{"formula": "ScIn3O4Cl2Br2", "sg": "Fmm2", "xc": "HSE06+D3(BJ)", "formation energy [eV per atom]": -1.90}
{"formula": "AlAsO₄ (aluminum orthoarsenate)", "sg": "P2/c", "xc": "CHGNet 0.3.0 (machine-learned potential)", "remark": "without LO-TO splitting", "highest zone-center phonon frequency [cm⁻¹]": 777}
{"formula": "ilmenite-type sodium metaniobate", "sg": "R3̄", "case": "(0001) plane strained biaxially by -2%", "observed": "unstrained NaNbO3 (Pbcm): smallest direct gap 4.45 eV (295 K, spectroscopic ellipsometry)", "xc": "BLYP", "calculated smallest direct gap [eV]": 4.223}
{"formula": "KTaAs₂", "sg": "I4̄2d", "xc": "PET-MAD-S 1.6 (machine-learned potential)", "formation energy [eV per atom]": -0.34}
{"formula": "InGa3AlSb5", "sg": "R3m", "xc": "GAM", "remark": "without LO-TO splitting", "highest zone-center phonon frequency [cm⁻¹]": 295}
{"formula": "MgMnNi₄Au₂N₂", "sg": "I4/mmm", "case": "(100) plane strained biaxially by -2%", "xc": "r²SCAN+rVV10", "remark": "not the ground state", "calculated band gap [eV]": 0.00}
{"formula": "CaPdGa₂Ge", "sg": "I4mm", "xc": "HSE", "formation energy [eV per atom]": -0.68}
{"formula": "Ba₄BiTaO₈", "sg": "Cmmm", "xc": "SevenNet-0+D3(BJ) (machine-learned potential)", "formation energy [eV per atom]": -2.67}
{"formula": "In3GaBi4", "sg": "I-42m", "xc": "GGA-PBEsol", "calculated band gap [eV]": 0.00}
{"formula": "HfV₄", "sg": "C2/m", "case": "cell parameters taken from HfNb₄", "xc": "GGA-PBEsol", "remark": "without LO-TO splitting", "highest zone-center phonon frequency [cm⁻¹]": 187}
{"formula": "Ta₆C₅", "sg": "C2/m", "case": "(001) plane strained biaxially by +2%", "xc": "SevenNet-l3i5 (machine-learned potential)", "energy relative to the unstrained cell [meV/atom]": 9.995, "mean in-plane stress, positive in tension [GPa]": 6.547}
{"formula": "RuWO₅", "sg": "I4mm", "xc": "OFR2", "net magnetic moment [μB per atom]": 0.15}
{"formula": "ordered ZnGeP₁.₅As₀.₅", "sg": "C2", "xc": "r²SCAN", "remark": "without LO-TO splitting", "highest zone-center phonon frequency [cm⁻¹]": 383}
{"formula": "LaHfSbO₆", "sg": "P312", "xc": "GGA-PBEsol", "mean electron effective mass [electron masses]": 0.53}
{"formula": "TaWMo₂Si₈", "sg": "Pmmm", "xc": "optPBE-vdW", "density of states within about 0.4 eV of the Fermi level [states/eV per atom]": 0.228}
{"formula": "BeO₂ (beryllium peroxide)", "sg": "Pa3̄", "xc": "r²SCAN", "formation energy [eV per atom]": -1.56}